Simulation summary

1. Ag14 F1 Pt8 (space group P2/m, No. 10): DFT (r2SCAN) formation energy from the elements -0.13 eV/atom
2. F2 O12 Sr3 Ta4 (space group R-3m, No. 166): DD-RSH-CAM with spin-orbit coupling theoretical DD-RSH-CAM E_g(min. direct) − E_g(fundamental) 0.25 eV
3. Cu1 Mo1 O4 (space group Cmcm, No. 63): DFT (r2SCAN) cell volume per atom 12.8 Å3/atom [lab value: Cu1 Mo1 O4 (P-1): volume 11.13 Å³/atom (diffraction)]
4. Nd1 Os1 Si3 (space group I4mm, No. 107): DFT (r2SCAN) cell volume per atom 17.9 Å3/atom